β-KrF2 | evGW0@r2SCAN | calculated band gap: 7.84 eV
Rb2HfCl2I4 (C2/m), -1% uniaxial strain along [100] | HSEsol | softest optical mode frequency at q = 0 (negative if unstable): 10.17 cm^-1
AlSiCN (P3m1), pressure: 2 GPa | evGW0@r2SCAN | calculated band gap: 4.88 eV
Al3Sc2GaN6 (P3m1) | PBEsol | harmonic average of the effective mass of holes over crystal directions: 0.636 m₀
Ag3TlTiS4 (P-43m) | PBEsol | formation energy: -0.57 eV atom⁻¹
Cs5HBrF3 (Cm) | r²SCAN | average distance d_avg from F to the 6 nearest atoms: 3.093 Å | average distance d_avg from Br to the 6 nearest atoms: 3.523 Å
InPdRuLi (F-43m) | TASK | density of states N(E) averaged over approximately EF ± 0.2 eV: 0.700 states/eV per atom | mean Fermi velocity ⟨vF⟩: 4.781 10⁵ m/s
CaLiAs (P-6m2) | RPA@r2SCAN | formation energy: -1.02 eV atom⁻¹
Y2ScRh3Ni6 (C2/m) | PET-OMat-S (machine-learned potential) | polycrystalline shear wave velocity: 2.561 km/s | Debye temperature derived from elastic moduli: 349.7 K
Mg2STe (P3m1) | r²SCAN | volume: 27.7 A^3/atom
SnGeO4 (I-4m2), +2% biaxial strain parallel to (001), zero out-of-plane strain | r²SCAN | energy relative to the unstrained structure: 10.66 meV per atom | mean in-plane stress σ∥ (positive = tensile): 7.251 GPa
Pt2TiZrCa (I-4m2) | r²SCAN | volume: 21.6 A^3/atom
SnPt2S2Te4 (C2/m) | rVV10 | bulk elastic modulus: 47 GPa
Zn2Hg2MgSe5 (I-4m2) | mBEEF | volume: 26.2 A^3/atom
Ni2Sc4InMg3 (Amm2) | r²SCAN | volume: 19.8 A^3/atom
SnCu5 (R32) | optB88-vdW | density of states N(E) averaged over approximately EF ± 0.2 eV: 0.280 states/eV per atom
Sc2AgZn (Cmcm) | PBEsol | Debye temperature derived from elastic moduli: 296.4 K
HgRb2F6 (Fm-3m) | MS-PBEl | formation energy: -1.67 eV atom⁻¹
Bi3GaHf2 (P-4m2), pressure: 3 GPa | vdW-DF3-opt1 | density of states N(E) averaged over approximately EF ± 0.2 eV: 0.443 states/eV per atom
TeS2 (R-3m), -3% biaxial strain parallel to (0001), zero out-of-plane strain | PET-OMAD-S+D3(BJ) (machine-learned potential) (remark: doubtful: it relaxed to a cell whose proportions differ from the given one's by over 8%) | softest optical mode frequency at q = 0 (negative if unstable): 127.8 cm^-1
Mg3BeSeTe3 (Cm) | r²SCAN | calculated smallest valence-to-conduction band gap at the same k-point: 2.636 eV
scheelite-type SrMoO4 (I41/a), -0.75% biaxial strain in the (001) plane | PET-MAD-S 1.6 (machine-learned potential) | volume: 14.5 A^3/atom; vs experimental value: unstrained SrMoO4 (I41/a): volume = 14.59 Å³/atom (diffraction)
RuSr2H6 (Fm-3m) | RPA@r2SCAN | formation energy: -0.63 eV atom⁻¹
NiAuLaCa (Amm2), keeping the CaLaIrNi lattice | HSE06 | density of states N(E) averaged over approximately EF ± 0.2 eV: 0.614 states/eV per atom | mean Fermi velocity ⟨vF⟩: 4.253 10⁵ m/s
AlGa3InAs5 (R3m) | PBEsol | softest optical mode frequency at q = 0 (negative if unstable): 37.69 cm^-1 | Tr(κL)/3 at 300 K: 16.78 W/mK | basal-plane (⊥ c) lattice thermal conductivity at T = 300 K: 19.72 W/mK | κph ∥ c at 300 K: 10.90 W/mK | direction-averaged lattice contribution to the thermal conductivity at 300 K with every element isotopically pure: 16.93 W/mK
Te (P3_121) | PBEsol | shear modulus (VRH average): 23.31 GPa | Young's modulus E in the Hill approximation: 57.58 GPa | elastic constant C11: 53.23 GPa | elastic constant C12: 12.93 GPa | elastic constant C13: 33.45 GPa | elastic constant C33: 87.90 GPa; vs experimental value: shear modulus = 16.67 GPa (A8, approximate), Young's modulus = 41 GPa, C11 = 32.7 GPa (trigonal, single crystal, constant electric field), C12 = 8.45 GPa (single crystal), C13 = 24.5 GPa (single crystal), C33 = 71 GPa (single crystal)
CoGe2 (Cmce), +3% biaxial strain parallel to (100) | vdW-DF3-opt2 | density of states N(E) averaged over approximately EF ± 0.4 eV: 0.515 states/eV per atom
SnPb2S2Te (P-3m1), pressure: 4 GPa | CAM-B3LYP | calculated band gap: 2.48 eV
r-BN (R3m), at 4 GPa | r2SCAN+rVV10 | volumetric strain: -7.100 %
Ag2PdY3 (P-3m1) | PET-OMAD-S (machine-learned potential) (remark: without LO-TO splitting) | highest-frequency Γ mode without LO–TO splitting: 158 cm^-1
SnRh3 (Pm-3m) | MACE-MPA-0 (machine-learned potential) (remark: without LO-TO splitting) | highest-frequency Γ mode without LO–TO splitting: 194 cm^-1
Hf2TiSe4Te2 (P3m1), +6.75% shear strain between [11-20] and [0001] | r2SCAN+D3(BJ)-ATM+SOC | density of states N(E) averaged over approximately EF ± 0.2 eV: 0.218 states/eV per atom | energy relative to the unstrained structure: 3.708 meV per atom | shear stress: 0.653 GPa